Relaxed structures from a DFT study of W on As's site in As2Te3 (C2/m)

They can include metastable forms and reference structures, such as a clean host or a free molecule. Learned potentials proposed many of the starting structures, and made any amorphous part.

A periodic cell (As19Te30W, charge -1, atomic moments summing to 1.5 μB), relaxed in r2SCAN+rVV10 with forces of up to 0.14 eV/Å left:
50
Lattice="-0.8559 0 9.9521 7.3066 -10.0542 0.0239 7.3066 10.0542 0.0239" pbc="T T T"
Te 5.423 -1.892 0.136
Te 5.425 1.895 0.135
Te 5.426 -5.999 0.343
Te 5.431 5.998 0.337
Te 12.672 0 0.363
As 2.926 -1.981 1.264
As 2.929 1.986 1.262
As 10.138 -0.001 1.363
As 10.269 -4.107 1.502
As 10.262 4.109 1.505
Te 7.501 -8.053 2.746
Te 7.468 -4.036 2.7
Te 7.458 -0.002 2.742
Te 7.464 4.035 2.702
Te 7.5 8.054 2.748
Te 3.73 0 3.306
Te 3.715 -3.976 3.379
Te 10.953 -2.008 3.431
Te 10.95 2.006 3.43
Te 3.718 3.975 3.38
As 8.516 -6.076 4.216
As 8.464 -2.031 4.217
As 1.276 0.001 4.184
As 8.461 2.028 4.215
As 8.515 6.076 4.217
As 5.15 -5.952 5.683
As 5.154 5.952 5.681
As 12.628 0.003 5.759
As 5.029 -1.448 6.12
As 5.027 1.44 6.119
Te 10.006 -4.036 6.648
Te 10.167 0 6.607
Te 10.003 4.036 6.65
Te 2.511 -1.998 6.665
Te 2.509 1.998 6.665
Te 6.165 -3.937 7.121
Te 6.164 3.936 7.118
Te 6.19 -7.98 7.212
Te 6.195 7.984 7.207
Te 6.798 -0.001 7.815
W 3.948 0 8.038
As 3.617 -4.084 8.546
As 3.618 4.083 8.54
As 10.873 -2.014 8.554
As 10.87 2.014 8.554
Te 1.44 0 9.42
Te 8.373 -6.008 9.643
Te 8.371 6.007 9.643
Te 8.354 -2.09 9.681
Te 8.349 2.084 9.681

A periodic cell (As19Te30W, atomic moments summing to 0.7 μB), relaxed in r2SCAN+rVV10 with forces of up to 0.20 eV/Å left:
50
Lattice="-0.8559 0 9.9521 7.3066 -10.0542 0.0239 7.3066 10.0542 0.0239" pbc="T T T"
Te 5.433 -1.894 0.127
Te 5.438 1.893 0.124
Te 5.425 -6.016 0.346
Te 5.426 6.022 0.338
Te 12.663 -0.002 0.353
As 2.928 -1.98 1.267
As 2.935 1.98 1.264
As 10.143 0.001 1.396
As 10.249 -4.115 1.508
As 10.245 4.113 1.513
Te 7.467 -4.039 2.69
Te 7.454 0 2.746
Te 7.465 4.041 2.692
Te 7.501 -8.073 2.752
Te 7.501 8.069 2.763
Te 3.768 0 3.319
Te 3.71 -3.973 3.367
Te 10.937 -2.001 3.427
Te 10.937 2.005 3.423
Te 3.709 3.975 3.361
As 8.506 -6.08 4.204
As 8.448 -2.036 4.221
As 1.322 -0.003 4.199
As 8.447 2.035 4.219
As 8.512 6.072 4.214
As 5.166 -5.945 5.69
As 12.607 0.005 5.725
As 5.171 5.954 5.686
As 5.038 -1.486 6.122
As 5.037 1.455 6.108
Te 10.016 -4.047 6.634
Te 10.14 0.007 6.597
Te 10.009 4.05 6.639
Te 2.51 -1.984 6.67
Te 2.531 1.992 6.683
Te 6.174 -3.947 7.147
Te 6.176 3.949 7.127
Te 6.19 -7.999 7.193
Te 6.179 8.01 7.202
Te 6.795 -0.006 7.806
W 3.953 -0.011 8.008
As 10.836 -1.984 8.531
As 10.839 1.984 8.543
As 3.638 -4.118 8.59
As 3.653 4.111 8.579
Te 1.443 0.001 9.403
Te 8.394 -6.019 9.658
Te 8.321 -2.086 9.679
Te 8.333 2.091 9.682
Te 8.383 6.019 9.659

A periodic cell (As19Te30W, charge +1, atomic moments summing to 1.6 μB), relaxed in r2SCAN+rVV10 with forces of up to 0.16 eV/Å left:
50
Lattice="-0.8559 0 9.9521 7.3066 -10.0542 0.0239 7.3066 10.0542 0.0239" pbc="T T T"
Te 5.42 -1.975 0.247
Te 5.427 1.915 0.244
Te 5.381 -6.112 0.362
Te 12.676 -0.024 0.41
Te 5.393 6.058 0.352
As 10.141 -3.971 1.366
As 10.165 -0.015 1.44
As 10.135 3.935 1.382
As 2.94 -2.062 1.471
As 2.958 2.017 1.474
Te 7.329 -0.031 2.588
Te 7.41 -4.11 2.658
Te 7.399 4.047 2.652
Te 7.537 -8.068 2.798
Te 7.529 8.017 2.797
Te 3.699 -4.084 3.412
Te 3.713 -0.034 3.44
Te 10.801 1.982 3.442
Te 3.718 4.012 3.423
Te 10.81 -2.044 3.453
As 8.278 -2.05 4.115
As 8.269 1.988 4.111
As 8.523 -6.075 4.282
As 1.233 -0.026 4.259
As 8.51 6.012 4.274
As 5.228 2.142 5.532
As 5.249 -2.188 5.567
As 5.306 -6.091 5.742
As 12.589 -0.018 5.746
As 5.309 6.053 5.728
Te 10.128 -4.039 6.616
Te 10.115 -0.023 6.591
Te 10.127 3.984 6.623
Te 2.838 -1.972 6.677
Te 2.831 1.914 6.671
Te 6.051 -0.029 7.094
Te 6.316 4.014 7.132
Te 6.297 -8.096 7.237
Te 6.317 -4.069 7.163
Te 6.296 8.056 7.232
W 3.663 -0.022 8.449
As 3.604 4.139 8.546
As 3.598 -4.177 8.563
As 10.902 -1.959 8.551
As 10.896 1.922 8.55
Te 8.409 -6.077 9.646
Te 8.369 -2.021 9.586
Te 8.366 1.958 9.586
Te 8.395 6.019 9.642
Te 1.269 -0.029 9.662

A periodic cell (As39Te60W, charge +1, atomic moments summing to 1.7 μB), relaxed in r2SCAN+rVV10:
100
Lattice="-14.6132 0 -0.0479 -6.4507 10.0542 -9.9761 -6.4507 -10.0542 -9.9761" pbc="T T T"
Te -14.892 -0.005 -19.615
As -17.445 0.006 -18.565
Te -12.715 -1.993 -17.071
Te -20.056 0.002 -17.12
Te -12.72 1.999 -17.069
Te -16.527 -2.005 -16.643
Te -23.799 -0.003 -16.644
Te -16.531 1.997 -16.638
As -11.66 -4.042 -15.61
As -18.969 -2.013 -15.628
As -11.616 0.003 -15.572
As -18.975 2.022 -15.625
As -11.672 4.054 -15.609
As -22.43 -2.122 -14.523
As -22.439 2.098 -14.53
As -15.167 -4.036 -14.37
As -15.177 4.009 -14.375
As -15.158 -0.011 -14.347
Te -17.606 -4.011 -13.359
Te -17.613 4.007 -13.355
Te -10.286 -6.039 -13.302
Te -10.174 -1.934 -13.264
Te -17.606 0 -13.341
Te -10.188 1.931 -13.264
Te -10.293 6.039 -13.302
Te -21.376 4.051 -12.951
Te -14.098 -6.041 -12.874
Te -21.376 -4.068 -12.935
Te -21.526 0.002 -12.898
Te -14.106 6.02 -12.88
Te -14.089 -2.011 -12.843
Te -14.091 1.992 -12.845
W -9.323 -0.002 -11.497
As -9.405 -8.086 -11.388
As -16.695 -6.039 -11.421
As -9.395 -4.112 -11.385
As -16.683 -2.019 -11.436
As -16.683 1.996 -11.437
As -9.395 4.092 -11.394
As -16.699 6.01 -11.424
As -9.406 8.053 -11.389
Te -19.25 -2.018 -10.355
Te -19.252 2.019 -10.352
Te -11.95 -8.043 -10.321
Te -19.239 -6.039 -10.335
Te -11.925 -4.022 -10.31
Te -11.807 -0.009 -10.338
Te -11.923 4.014 -10.322
Te -19.242 6.032 -10.33
Te -11.947 8.033 -10.321
Te -8.46 -1.933 -9.763
Te -8.469 1.942 -9.767
Te -15.73 -8.043 -9.698
Te -8.432 -6.055 -9.669
Te -15.727 -4.017 -9.695
Te -15.724 -0.005 -9.69
Te -15.726 4.011 -9.7
Te -8.428 6.048 -9.677
Te -15.729 8.034 -9.704
As -18.262 -8.038 -8.616
As -10.977 -6.052 -8.573
As -18.27 -3.978 -8.645
As -10.972 -2.017 -8.566
As -18.251 0.008 -8.647
As -10.978 2.035 -8.574
As -18.271 3.991 -8.646
As -10.972 6.06 -8.571
As -18.26 8.049 -8.615
Te -13.579 -6.024 -7.157
Te -6.307 -4.023 -7.169
Te -6.316 0.012 -7.192
Te -6.29 4.031 -7.151
Te -13.572 6.032 -7.163
Te -13.567 -2.012 -7.125
Te -13.567 2.023 -7.129
Te -17.406 -2 -6.672
Te -17.393 1.996 -6.678
Te -17.368 -6.025 -6.631
Te -10.054 -4.036 -6.632
Te -10.047 -0.004 -6.634
Te -10.047 4.027 -6.645
Te -17.359 6.028 -6.63
As -5.26 -1.984 -5.677
As -5.238 1.996 -5.666
As -12.496 -4.02 -5.622
As -12.483 0.008 -5.62
As -12.485 4.032 -5.626
As -16.018 -3.992 -4.427
As -8.746 -2.023 -4.417
As -16.016 -0.014 -4.396
As -8.74 1.997 -4.41
As -16.013 3.968 -4.418
Te -11.177 -2.015 -3.377
Te -11.173 2.015 -3.377
Te -3.857 0 -3.346
Te -14.941 -2.004 -2.893
Te -7.658 -0.012 -2.908
Te -14.943 1.98 -2.887
As -10.244 -0.015 -1.448
Te -12.788 -0.003 -0.342

A periodic cell (As19Te30W, charge +1, atomic moments summing to 1.5 μB), relaxed in r2SCAN+rVV10 with forces of up to 0.13 eV/Å left:
50
Lattice="-0.8559 0 9.9521 7.3066 -10.0542 0.0239 7.3066 10.0542 0.0239" pbc="T T T"
Te 5.465 -1.843 0.175
Te 5.462 2.029 0.245
Te 5.412 -6.047 0.342
Te 12.649 -0.034 0.423
Te 5.353 6.094 0.406
As 10.15 3.971 1.334
As 3.056 -1.913 1.435
As 2.929 2.053 1.368
As 10.133 -4.034 1.5
As 10.14 0.006 1.482
Te 7.395 -4.039 2.636
Te 7.397 0.065 2.701
Te 7.511 -8.092 2.774
Te 7.497 4.125 2.788
Te 7.625 8.052 2.866
Te 3.619 4.067 3.342
Te 10.841 -2.015 3.443
Te 3.798 0.099 3.371
Te 10.899 2.004 3.42
Te 3.908 -3.987 3.457
As 8.442 -6.06 4.226
As 8.312 -2.012 4.154
As 8.413 2.057 4.231
As 1.331 0.045 4.279
As 8.675 6.088 4.342
As 5.271 -2.377 5.442
As 5.205 -6.18 5.694
As 12.608 -0.074 5.755
As 5.324 5.97 5.799
As 5.031 1.725 6.248
Te 10.126 -4.016 6.618
Te 2.946 -1.864 6.629
Te 10.13 -0.011 6.608
Te 10.054 4.007 6.663
Te 2.474 2.036 6.772
Te 6.29 -4.188 7.08
Te 6.225 -8.132 7.263
Te 6.392 -0.42 7.286
Te 6.275 8.023 7.276
Te 6.229 3.992 7.373
W 3.904 0.212 8.264
As 3.608 -4.103 8.549
As 10.796 -1.931 8.558
As 10.905 1.941 8.602
As 3.584 4.241 8.655
Te 1.436 -0.015 9.545
Te 8.267 -1.951 9.597
Te 8.372 2.035 9.65
Te 8.337 -5.986 9.671
Te 8.433 6.078 9.665

A periodic cell (As19Te30W, charge -1, atomic moments summing to 1.8 μB), relaxed in r2SCAN+rVV10:
50
Lattice="-0.8559 0 9.9521 7.3066 -10.0542 0.0239 7.3066 10.0542 0.0239" pbc="T T T"
Te 5.403 -1.921 0.246
Te 5.396 1.964 0.248
Te 5.366 -6.046 0.396
Te 5.348 6.089 0.395
Te 12.606 0.025 0.471
As 10.1 -3.991 1.417
As 2.923 -1.986 1.434
As 10.067 0.034 1.436
As 10.122 4.042 1.421
As 2.928 2.029 1.452
Te 7.311 0.032 2.638
Te 7.392 -4.055 2.677
Te 7.393 4.103 2.66
Te 7.518 -8.031 2.817
Te 7.522 8.076 2.795
Te 3.684 4.097 3.341
Te 3.682 -4.051 3.35
Te 10.803 -1.977 3.421
Te 3.689 0.023 3.407
Te 10.794 2.019 3.428
As 8.296 -1.998 4.127
As 8.279 2.057 4.132
As 8.53 -6.031 4.274
As 1.222 0.018 4.27
As 8.521 6.076 4.259
As 5.331 -2.231 5.676
As 5.348 2.288 5.672
As 5.418 -6.121 5.844
As 12.693 0.01 5.874
As 5.413 6.168 5.857
Te 10.199 -3.957 6.595
Te 2.87 -1.959 6.641
Te 10.19 0.025 6.593
Te 2.88 2 6.632
Te 10.205 4.003 6.591
Te 6.094 0.028 7.033
Te 6.359 -4.059 7.262
Te 6.352 4.108 7.277
Te 6.346 -8.08 7.371
Te 6.343 8.118 7.392
W 3.72 0.023 8.417
As 3.608 -4.121 8.581
As 10.845 -1.933 8.625
As 10.856 1.985 8.606
As 3.587 4.166 8.581
Te 8.366 -6.016 9.622
Te 8.313 -1.968 9.588
Te 1.244 0.021 9.624
Te 8.324 2.019 9.584
Te 8.38 6.056 9.62

A periodic cell (As39Te60W, charge -1, atomic moments summing to 1.8 μB), relaxed in r2SCAN+rVV10:
100
Lattice="-14.6132 0 -0.0479 -6.4507 10.0542 -9.9761 -6.4507 -10.0542 -9.9761" pbc="T T T"
Te -14.857 0.011 -19.648
As -17.408 0.017 -18.58
Te -20.011 0.012 -17.129
Te -12.678 2.004 -17.054
Te -12.67 -1.998 -17.043
Te -23.753 0.002 -16.67
Te -16.496 -1.995 -16.639
Te -16.497 2.015 -16.644
As -11.608 -4.043 -15.586
As -18.944 -1.996 -15.621
As -18.939 2.024 -15.618
As -11.641 4.06 -15.604
As -11.537 0.006 -15.516
As -22.34 -2.126 -14.533
As -22.359 2.112 -14.523
As -15.17 -4.028 -14.411
As -15.154 -0.006 -14.383
As -15.156 4.018 -14.4
Te -10.287 -6.044 -13.361
Te -17.603 -4.006 -13.378
Te -17.596 0.012 -13.362
Te -17.593 4.025 -13.376
Te -10.125 -1.92 -13.321
Te -10.152 1.938 -13.316
Te -10.281 6.054 -13.347
Te -21.344 4.072 -12.951
Te -14.082 -6.027 -12.904
Te -21.353 -4.081 -12.941
Te -14.069 -2.011 -12.887
Te -21.504 0.011 -12.906
Te -14.068 1.999 -12.884
Te -14.075 6.025 -12.898
As -16.674 -2.019 -11.455
W -9.303 0.008 -11.517
As -16.674 1.998 -11.45
As -9.374 -8.064 -11.418
As -16.692 -6.045 -11.435
As -9.331 -4.06 -11.388
As -9.343 4.067 -11.375
As -16.683 6.029 -11.435
As -9.371 8.036 -11.403
Te -19.225 -6.04 -10.352
Te -19.222 -2.017 -10.369
Te -11.786 0.001 -10.363
Te -19.22 2.021 -10.367
Te -11.918 -8.037 -10.333
Te -11.897 -4.008 -10.338
Te -11.891 4.022 -10.334
Te -19.214 6.038 -10.343
Te -11.914 8.042 -10.327
Te -8.434 -1.93 -9.767
Te -8.458 1.944 -9.753
Te -15.714 -8.037 -9.709
Te -8.402 -6.039 -9.676
Te -15.716 -4.019 -9.713
Te -15.709 0.005 -9.704
Te -15.706 4.029 -9.706
Te -8.385 6.052 -9.673
Te -15.707 8.05 -9.708
As -18.252 -8.04 -8.604
As -10.952 -6.023 -8.604
As -18.251 -3.989 -8.645
As -10.96 -2.006 -8.588
As -18.239 0.015 -8.64
As -10.972 2.03 -8.58
As -18.235 4.016 -8.64
As -10.947 6.056 -8.579
As -18.244 8.064 -8.603
Te -13.555 -6.027 -7.157
Te -6.266 -4.004 -7.157
Te -13.552 -2.011 -7.162
Te -13.535 6.04 -7.168
Te -6.271 0.021 -7.139
Te -13.562 2.036 -7.131
Te -6.243 4.027 -7.12
Te -17.345 -6.025 -6.655
Te -10.035 -4.024 -6.651
Te -17.36 -2.006 -6.7
Te -17.338 2 -6.696
Te -10.024 4.033 -6.655
Te -17.319 6.03 -6.652
Te -10.038 0.004 -6.65
As -12.495 0.01 -5.652
As -12.481 -4.021 -5.645
As -5.19 -1.99 -5.643
As -5.158 2.017 -5.614
As -12.456 4.05 -5.628
As -16.008 -3.982 -4.453
As -16.014 3.963 -4.46
As -8.723 -2.011 -4.429
As -16.002 -0.01 -4.445
As -8.725 2.005 -4.431
Te -11.153 -2.005 -3.394
Te -3.835 -0.003 -3.374
Te -11.158 2.015 -3.4
Te -14.923 -1.995 -2.931
Te -7.637 -0.001 -2.922
Te -14.931 1.981 -2.928
As -10.229 -0.008 -1.455
Te -12.769 0 -0.349

A periodic cell (As19Te30W, charge -1, atomic moments summing to 1.7 μB), relaxed in r2SCAN+rVV10 with forces of up to 0.19 eV/Å left:
50
Lattice="-0.8559 0 9.9521 7.3066 -10.0542 0.0239 7.3066 10.0542 0.0239" pbc="T T T"
Te 5.349 -1.931 0.176
Te 5.364 1.933 0.168
Te 5.389 -6.066 0.322
Te 5.417 6.053 0.345
Te 12.704 0.01 0.454
As 10.148 3.918 1.319
As 2.875 2.054 1.412
As 10.208 -3.83 1.506
As 2.906 -2.042 1.456
As 10.214 -0.071 1.524
Te 7.295 0.031 2.573
Te 7.415 -4.066 2.694
Te 7.442 4.071 2.698
Te 7.609 -8.005 2.91
Te 7.581 8.022 2.879
Te 3.799 -4.042 3.401
Te 3.778 -0.016 3.386
Te 3.816 4.076 3.428
Te 10.761 -1.977 3.459
Te 10.83 1.988 3.459
As 8.298 2.001 4.13
As 7.868 -1.98 4.225
As 8.639 -6.016 4.344
As 1.334 -0.017 4.33
As 8.63 6.056 4.338
As 5.296 -2.102 5.316
As 5.098 2.162 5.471
As 5.304 -6.08 5.731
As 5.315 6.067 5.744
As 12.652 0.014 5.829
Te 10.132 -3.942 6.614
Te 10.16 -0.007 6.619
Te 2.693 1.97 6.596
Te 10.124 3.966 6.597
Te 2.689 -1.931 6.703
Te 6.284 -3.966 7.021
Te 5.926 -0.011 7.011
Te 6.257 3.987 7.105
Te 6.319 -8.034 7.308
Te 6.302 8.056 7.301
W 3.53 -0.03 8.356
As 3.561 -4.082 8.477
As 10.923 -1.976 8.568
As 10.924 1.964 8.607
As 3.562 4.144 8.6
Te 8.365 -6.025 9.65
Te 8.393 -2.001 9.635
Te 8.377 1.99 9.578
Te 8.39 6.017 9.612
Te 1.166 0.031 9.721

A periodic cell (As39Te60W, charge -1, atomic moments summing to 1.7 μB), relaxed in r2SCAN+rVV10:
100
Lattice="-14.6132 0 -0.0479 -6.4507 10.0542 -9.9761 -6.4507 -10.0542 -9.9761" pbc="T T T"
Te -14.811 0.003 -19.624
As -17.317 -0.082 -18.468
Te -20.041 0.038 -17.195
Te -12.618 2.003 -17.057
Te -12.593 -2.015 -17.045
Te -23.684 -0.013 -16.663
Te -16.504 -1.998 -16.628
Te -16.458 1.988 -16.626
As -11.509 -4.04 -15.584
As -19.484 -2.012 -15.567
As -18.901 2.007 -15.622
As -11.601 4.05 -15.611
As -11.464 -0.014 -15.512
As -21.981 -2.054 -14.571
As -22.412 2.118 -14.572
As -15.093 -4.044 -14.414
As -15.104 -0.013 -14.372
As -15.09 3.998 -14.391
Te -10.225 -6.044 -13.373
Te -17.519 -3.986 -13.375
Te -17.534 3.989 -13.377
Te -10.142 -1.893 -13.278
Te -17.542 -0.023 -13.336
Te -10.168 1.945 -13.335
Te -10.237 6.056 -13.33
Te -21.312 4.044 -12.97
Te -14.018 -6.029 -12.892
Te -21.262 -4.065 -12.919
Te -14.016 -2.003 -12.87
Te -21.467 0.038 -12.893
Te -14.014 1.975 -12.872
Te -14.016 6.008 -12.904
W -9.333 -0.033 -11.574
As -16.643 -6.006 -11.456
As -9.335 -8.079 -11.378
As -9.317 -4.039 -11.435
As -16.587 -2.007 -11.446
As -16.634 1.964 -11.448
As -9.313 4.072 -11.356
As -16.617 5.998 -11.428
As -9.328 8.023 -11.372
Te -19.165 -2.006 -10.36
Te -11.863 -8.034 -10.343
Te -19.166 -6.043 -10.35
Te -11.845 -4.006 -10.317
Te -11.754 0.008 -10.29
Te -19.165 2.017 -10.338
Te -11.85 3.998 -10.33
Te -19.153 6.024 -10.337
Te -11.849 8.025 -10.294
Te -8.404 -1.942 -9.801
Te -8.397 1.929 -9.802
Te -15.65 -8.03 -9.724
Te -8.363 -6.045 -9.676
Te -15.657 -4.025 -9.702
Te -15.639 -0.002 -9.68
Te -15.637 3.996 -9.718
Te -8.327 6.032 -9.664
Te -15.645 8.03 -9.717
As -18.205 -3.966 -8.665
As -18.173 -8.049 -8.603
As -10.91 -6.056 -8.637
As -10.884 -2.028 -8.557
As -18.173 0.007 -8.62
As -10.922 2.05 -8.617
As -18.159 4.007 -8.626
As -18.201 8.038 -8.589
As -10.847 6.145 -8.452
Te -6.219 -4.002 -7.162
Te -13.534 5.98 -7.2
Te -13.497 -6.034 -7.138
Te -13.47 -2.02 -7.1
Te -6.201 0.025 -7.139
Te -13.449 2.024 -7.09
Te -6.164 4.025 -7.108
Te -17.309 -2.011 -6.696
Te -17.262 1.998 -6.69
Te -17.231 6.04 -6.673
Te -17.29 -6.024 -6.63
Te -9.952 -4.053 -6.629
Te -9.923 -0.007 -6.619
Te -9.923 4.054 -6.616
As -12.39 -4.032 -5.612
As -5.141 -1.997 -5.644
As -12.353 -0.002 -5.595
As -5.087 2.014 -5.606
As -12.347 4.036 -5.587
As -8.678 -2.027 -4.451
As -15.952 -3.984 -4.417
As -15.936 -0.011 -4.403
As -8.651 2.001 -4.427
As -15.947 3.996 -4.441
Te -11.101 -2.022 -3.387
Te -3.777 -0.008 -3.363
Te -11.097 2.019 -3.416
Te -14.848 -2.003 -2.903
Te -7.573 -0.016 -2.934
Te -14.86 1.992 -2.919
As -10.156 -0.021 -1.434
Te -12.702 -0.001 -0.345

A periodic cell (As19Te30W, charge -3), relaxed in r2SCAN+rVV10 with forces of up to 0.11 eV/Å left:
50
Lattice="-0.8559 0 9.9521 7.3066 -10.0542 0.0239 7.3066 10.0542 0.0239" pbc="T T T"
Te 5.491 -1.781 0.094
Te 5.48 1.97 0.198
Te 5.342 -6.058 0.307
Te 12.575 0.053 0.406
Te 5.407 6.12 0.416
As 10.129 4.088 1.348
As 3.048 -1.824 1.369
As 2.986 2.072 1.356
As 10.168 -4.036 1.507
As 10.055 0.013 1.452
Te 7.461 -4.122 2.659
Te 7.387 -0.001 2.82
Te 7.479 4.137 2.829
Te 7.633 8.082 2.794
Te 7.55 -8.027 2.854
Te 3.835 -4.018 3.34
Te 3.812 0.077 3.43
Te 10.86 2.015 3.39
Te 3.766 4.041 3.416
Te 10.865 -2.013 3.459
As 8.283 -2.08 4.191
As 8.605 -6.082 4.3
As 1.355 0.123 4.33
As 8.412 2.108 4.287
As 8.653 6.18 4.277
As 5.537 -2.333 5.515
As 4.959 -6.145 5.579
As 12.396 -0.037 5.69
As 5.385 6.064 5.805
As 4.821 1.492 6.282
Te 10.156 -4.016 6.631
Te 3.041 -1.848 6.59
Te 9.941 -0.039 6.61
Te 9.841 4.066 6.656
Te 2.208 2.036 6.759
Te 6.288 -4.327 7.025
Te 6.004 -8.059 7.164
Te 6.443 -0.502 7.242
Te 6.314 4.112 7.238
Te 6.249 8.193 7.223
W 3.884 0.221 8.119
As 3.603 -3.978 8.542
As 10.735 1.984 8.541
As 10.8 -1.972 8.6
As 3.78 4.23 8.651
Te 1.429 0.073 9.495
Te 8.449 -6.013 9.627
Te 8.43 6.184 9.608
Te 8.328 -2.098 9.678
Te 8.221 2.014 9.684

A periodic cell (As39Te60W, charge -3), relaxed in r2SCAN+rVV10:
100
Lattice="-14.6132 0 -0.0479 -6.4507 10.0542 -9.9761 -6.4507 -10.0542 -9.9761" pbc="T T T"
Te -14.854 0 -19.607
As -17.418 0.012 -18.546
Te -12.737 -2.146 -17.181
Te -19.999 0.016 -17.092
Te -12.658 2.112 -16.937
Te -16.479 -2.01 -16.619
Te -23.841 0.016 -16.552
Te -16.497 2.024 -16.62
As -11.68 -4.026 -15.657
As -18.944 -2.015 -15.64
As -18.903 2.059 -15.536
As -11.537 4.187 -15.544
As -11.576 0.281 -15.34
As -22.052 -2.311 -14.477
As -15.278 4.078 -14.461
As -15.115 -4.043 -14.387
As -15.159 -0.014 -14.421
As -22.719 1.435 -13.736
Te -9.891 -1.899 -13.371
Te -17.592 -0.043 -13.387
Te -17.696 4.076 -13.383
Te -10.233 -6.036 -13.344
Te -17.543 -4.037 -13.35
Te -10.214 6.039 -13.344
Te -10.737 1.987 -13.245
Te -14.032 -6.051 -12.877
Te -21.253 -4.27 -12.902
Te -14.002 -1.996 -12.917
Te -14.215 2.056 -12.896
Te -14.071 6.018 -12.934
Te -21.301 4.117 -12.803
Te -21.11 -0.491 -12.698
W -9.088 0.213 -11.832
As -9.284 -3.995 -11.47
As -16.743 2.008 -11.517
As -9.35 -8.033 -11.37
As -16.673 -6.081 -11.405
As -16.604 -2.066 -11.399
As -16.686 6.087 -11.37
As -9.353 8.059 -11.384
As -9.134 4.123 -11.318
Te -11.583 0.047 -10.528
Te -11.817 -3.962 -10.407
Te -19.29 1.963 -10.355
Te -11.889 -8.015 -10.301
Te -19.165 -6.034 -10.274
Te -19.117 -2.11 -10.289
Te -11.875 4.056 -10.323
Te -19.2 6.068 -10.324
Te -11.905 8.038 -10.327
Te -8.388 -1.783 -9.901
Te -15.69 0.049 -9.751
Te -8.389 1.946 -9.809
Te -15.612 -4.051 -9.681
Te -15.728 4.006 -9.737
Te -8.334 6.051 -9.651
Te -15.708 -8.068 -9.626
Te -8.361 -6.026 -9.63
Te -15.704 8.043 -9.646
As -10.839 -1.885 -8.722
As -18.223 0.014 -8.66
As -10.905 2.062 -8.672
As -18.254 4.031 -8.658
As -10.894 -5.956 -8.598
As -10.961 6.011 -8.579
As -18.22 -8.036 -8.488
As -18.106 -4.039 -8.534
As -18.35 8.081 -8.482
Te -13.535 -1.965 -7.254
Te -6.169 -3.951 -7.177
Te -13.543 2.02 -7.164
Te -13.494 5.994 -7.215
Te -13.53 -5.993 -7.112
Te -6.236 -0.012 -7.138
Te -6.251 3.967 -7.119
Te -9.979 -3.977 -6.672
Te -17.272 -1.987 -6.664
Te -10 0.023 -6.668
Te -17.331 1.995 -6.706
Te -9.983 4.021 -6.676
Te -17.362 6 -6.69
Te -17.267 -6.074 -6.6
As -12.447 -3.937 -5.703
As -12.47 0.004 -5.711
As -12.418 3.995 -5.654
As -5.107 -1.979 -5.624
As -5.154 2.005 -5.632
As -15.89 -4.071 -4.361
As -8.707 -1.99 -4.396
As -15.966 -0.04 -4.404
As -8.695 1.988 -4.393
As -15.955 3.86 -4.443
Te -11.14 -1.978 -3.365
Te -11.135 2.021 -3.379
Te -3.803 0.004 -3.335
Te -14.891 -1.972 -2.893
Te -7.609 0.002 -2.877
Te -14.891 1.952 -2.879
As -10.246 -0.045 -1.359
Te -12.775 0.012 -0.293

A periodic cell (As19Te30W, charge -2, atomic moments summing to 0.8 μB), relaxed in r2SCAN+rVV10 with forces of up to 0.26 eV/Å left:
50
Lattice="-0.8559 0 9.9521 7.3066 -10.0542 0.0239 7.3066 10.0542 0.0239" pbc="T T T"
Te 5.47 1.802 0.11
Te 5.476 -1.989 0.223
Te 5.362 6.058 0.315
Te 5.384 -6.105 0.403
Te 12.607 -0.052 0.409
As 3.027 1.874 1.329
As 10.166 -4.089 1.382
As 2.997 -2.05 1.388
As 10.091 -0.005 1.421
As 10.164 4.063 1.505
Te 7.443 -4.106 2.724
Te 7.382 -0.018 2.741
Te 7.447 4.09 2.675
Te 7.589 -8.096 2.777
Te 7.551 8.054 2.819
Te 3.791 4.018 3.339
Te 3.729 -4.032 3.426
Te 10.844 -2.019 3.409
Te 3.798 -0.053 3.4
Te 10.883 2.005 3.462
As 8.598 -6.112 4.23
As 8.372 -2.072 4.231
As 8.343 2.045 4.16
As 1.324 -0.049 4.277
As 8.575 6.103 4.302
As 5.512 2.34 5.578
As 4.989 6.151 5.586
As 12.459 0.045 5.708
As 5.383 -6.064 5.802
As 4.87 -1.494 6.261
Te 10.01 0.015 6.609
Te 3.039 1.865 6.587
Te 10.16 3.993 6.636
Te 9.88 -4.056 6.667
Te 2.268 -2.084 6.811
Te 6.273 4.328 7.072
Te 6.062 8.057 7.141
Te 6.272 -4.101 7.244
Te 6.489 0.501 7.242
Te 6.257 -8.164 7.257
W 3.939 -0.244 8.138
As 3.6 4.012 8.525
As 3.704 -4.202 8.613
As 10.788 -1.98 8.552
As 10.817 1.977 8.593
Te 1.461 -0.076 9.498
Te 8.417 -6.146 9.61
Te 8.287 -2.025 9.659
Te 8.331 2.081 9.679
Te 8.417 6 9.667
